Simulation summary

Task: estimate the PBEsol result for Sc2In2Al3N7 (space group R3m).
Answer: static dielectric constant κ 34.2

Task: estimate the r²SCAN result for InAlB2P4 (space group Pmm2) (remark: without LO-TO splitting).
Answer: highest Γ-point phonon frequency 657 cm^-1

Q: What does evGW0@r²SCAN give for monoclinic copper germanium sulphide (space group Cc, monoclinic)?
A: The theoretical direct gap E$_{g}$,dir is 0.594 eV.
Measurements on it find a band gap of 1.59 eV (exciton photoluminescence).

Task: estimate the MACE-MPA-0 (machine-learned potential) result for Ni$_{2}$PdRhGe$_{2}$ (space group P4mm, tetragonal).
Answer: formation energy per atom -0.44 eV atom⁻¹

Task: estimate the PBEsol result for Au$_{3}$Pt (space group P4/mmm, tetragonal).
Answer: V/N 16.5 A^3/atom

Q: What does PBEsol give for ordered Mg$_{0.4}$Cd$_{0.2}$Hg$_{0.4}$Te (space group R3m, rhombohedral)?
A: The electron effective mass m* is 0.05 m_0.

Task: estimate the LDA result for ordered GaP$_{0.5}$As$_{0.25}$Sb$_{0.25}$ (space group P3m1, trigonal) (remark: doubtful: it includes the strain energy of another functional's geometry).
Answer: formation energy per atom -0.25 eV atom⁻¹

Q: What does r²SCAN give for ordered Sn$_{0.1}$Ge$_{0.9}$ (space group I$\bar{4}$m2, tetragonal)?
A: The V/N is 24.0 A^3/atom.